First-principles data

With r²SCAN, we obtain for rhombohedral LaLuAl₂O₆ in R32 (+1% biaxial strain in the (0001) plane) a calculated lowest direct bandgap of 5.496 eV.
With PBE0@PBE, we obtain for monoclinic InAl₃B₂N₆ in Cm a calculated lowest direct bandgap of 3.062 eV.
With GGA-PBEsol, we obtain for a free-standing 2D crystal of WMo₃O₁₂ (+2% uniaxial strain in its plane, at right angles to a shortest lattice vector, other dimensions held) (remark: doubtful: the gap is so narrow that the bands may be crossed or inverted) a calculated lowest direct bandgap of 0.946 eV.
Calculations on hexagonal W₃MoTe₈ in P6̄m2 with WC yield a calculated lowest direct bandgap of 0.788 eV.
Calculations on barium monoferrite (BaFe₂S₄) (-2% uniaxial strain along [100]) with GGA-PBE yield a calculated lowest direct bandgap of 0.744 eV.
With GGA-PBEsol, we obtain for trigonal Mg₄As₂O₉ in P3̄ (at 6 GPa) a calculated lowest direct bandgap of 1.679 eV.
Calculations on tetragonal RbPb₂I₅ in I4/mcm (at 4 GPa) with PBEsol+D3 yield a calculated lowest direct bandgap of 1.623 eV.
Calculations on monoclinic HfTiO₄ in P2/c with HSE yield a calculated lowest direct bandgap of 4.752 eV.
With PBE+D3(BJ), we obtain for InGaSe2 in R3m a calculated lowest direct bandgap of 0.325 eV.
With HSE06+D3(BJ), we obtain for tetragonal Na₄LiBr₅ in I4/mmm a calculated lowest direct bandgap of 5.260 eV.
Calculations on rhombohedral MoS₂ (+1% biaxial strain in the (0001) plane) with GW (G0W0 from PBEsol) yield a calculated lowest direct bandgap of 2.159 eV.
In the lab, HfO2 (phase not stated) shows a smallest direct gap of 5.9 eV. Calculations on tetragonal HfO₂ in P4₂/nmc with GW (G0W0 from LDA) yield a calculated lowest direct bandgap of 6.596 eV.
Calculations on tetragonal YSc₂InN₄ in I4̄m2 (-3% uniaxial strain along [110], other dimensions held) with GLLB-SC yield a calculated lowest direct bandgap of 2.133 eV.
With GGA-PBEsol, we obtain for tetragonal InAl₂As₃ in I4̄m2 a calculated lowest direct bandgap of 0.986 eV.
Calculations on zinc-blende SiGe with LDA (VWN)+SOC yield a calculated lowest direct bandgap of 1.033 eV.
With HSE, we obtain for NaCl-type BaTe (+1.2% uniaxial strain along [001]) a calculated lowest direct bandgap of 2.556 eV.
With HSE, we obtain for tetragonal Ga₃PAs₂ in I4̄m2 (on the lattice of Al3PAs2) a calculated lowest direct bandgap of 1.736 eV.
With r2SCANh, we obtain for orthorhombic SnSiO₄ in Cmmm (-3% biaxial strain in the (001) plane) a calculated lowest direct bandgap of 4.365 eV.
When unstrained MgBr2 (P-3m1) is measured, the band gap is 8.2 eV. With GGA-PBEsol, we obtain for CdI2-type MgBr₂ in P3̄m1 (-1% biaxial strain in the (0001) plane) a calculated lowest direct bandgap of 4.372 eV.
In experiments on Si3N4 (P31c), the optical gap is 5.6 eV (powder, diffuse reflectance edge). With PBE0, we obtain for alpha-Si₃N₄ a calculated lowest direct bandgap of 6.896 eV.
Calculations on rhombohedral SnGe₄STe₄ in R3m (+2.4% biaxial strain in the (0001) plane) with r2SCAN+rVV10 yield a calculated lowest direct bandgap of 0.609 eV.
With HSE, we obtain for monoclinic MgCd₃Zn₄O₈ in Cm a calculated lowest direct bandgap of 2.041 eV.
Calculations on a sheet of GeP (+1.5% biaxial strain in its plane) with r2SCAN+D3(BJ) yield a calculated lowest direct bandgap of 2.087 eV.
Experiment gives ZrO2 (tetragonal, P42/nmc) a smallest direct gap of 5.87 eV (film, nanostructure, 5 nm layers in Al2O3 nanolaminate, Al2O3 absorption subtracted, optical transmission and reflection). With GW (G0W0 from LDA), we obtain for t-ZrO₂ (at 6 GPa) a calculated lowest direct bandgap of 5.911 eV.
Calculations on a sheet of MoSeTe with r²SCAN yield a calculated lowest direct bandgap of 1.346 eV.
With HSE, we obtain for Be2SbI in P3m1 a calculated lowest direct bandgap of 0.970 eV.
With GGA-PBEsol, we obtain for orthorhombic RbYCdN₂ in P222 a calculated lowest direct bandgap of 0.373 eV.
Calculations on trigonal AlBN₂ in P3m1 (-1% biaxial strain in the (0001) plane) with HSE06@PBE yield a calculated lowest direct bandgap of 6.631 eV.
Calculations on monoclinic HfZrO₄ in Pc with GW (G0W0 from PBE) yield a calculated lowest direct bandgap of 5.858 eV.
With GGA-PBEsol, we obtain for orthorhombic Hf₃ZrO₈ in Amm2 (-0.8% biaxial strain in the (001) plane) a calculated lowest direct bandgap of 4.522 eV.
With HSE06@PBE, we obtain for tetragonal Al₄As₃PO₁₆ in I4̄ (+3% uniaxial strain along [001], other dimensions held) a calculated lowest direct bandgap of 6.195 eV.
Calculations on tetragonal ZrSiO₄ in P4̄m2 (on the lattice of ZrTiO4) with GW (G0W0 from PBEsol) yield a calculated lowest direct bandgap of 2.155 eV.